DFT results

## Mn-Fe compound MnFe4 (space group I4/mmm), +2% biaxial strain in (001), no Poisson relaxation
PBE results
remark: doubtful
average DOS within approximately ±0.2 eV of the Fermi level: 1.005 states/eV per atom
DOS spin polarization near EF: 5.43 %
maximum spin magnetic moment on a single atom: 2.443 μB
strain energy Es: 10.24 meV/atom
average in-plane normal stress (+ tensile, − compressive): 6.470 GPa

## delta-MoN (space group P6_3mc), (0001) plane strained biaxially by -3.6%
SevenNet-l3i5 (machine-learned potential) results
volume: 9.8 Å³ per atom
measured: unstrained MoN (P63mc): volume = 10.01 Å³/atom (diffraction)

## NbMoNi6 (space group P-6m2)
r²SCAN results
ΔEf: -0.14 eV per atom

## Nb-Mo-Al compound NbMoAl6 (space group Cmmm)
rSCAN results
remark: doubtful: it includes the strain energy of another functional's geometry
ΔEf: -0.40 eV per atom

## CdZnTe2 (cadmium zinc telluride) (space group P3m1), -1% uniaxial deformation along [11-20]
PBE results
volume: 32.7 Å³ per atom

## Sc5AlN6 (scandium aluminum nitride) (space group P4/mmm)
PBE0 results
remark: doubtful: the step to a band edge, which was taken from another method's bands, may not hold here
calculated bandgap energy: 1.63 eV

## AuSi4 (gold silicide) (space group Ccce)
PBE results
average DOS within approximately ±0.4 eV of the Fermi level: 0.361 states/eV per atom

## Cd4S3Se (space group R-3m)
PBEsol results
volume: 20.3 Å³ per atom